C7H10NO5P (P-1): theory against experiment

Volume
- expt.: 9.23 Å³/atom (100 K, diffraction)
- calculated, r2SCAN+D3(BJ): 8.884 Å³/atom
- calculated, HSE06+D3(BJ): 9.097 Å³/atom
- calculated, PET-OMAD-S+D3(BJ) (machine-learned potential): 8.776 Å³/atom
- calculated, rVV10: 9.067 Å³/atom
- calculated, r2SCAN+rVV10: 8.78 Å³/atom
- calculated, r2SCAN+D3(BJ)-ATM: 8.962 Å³/atom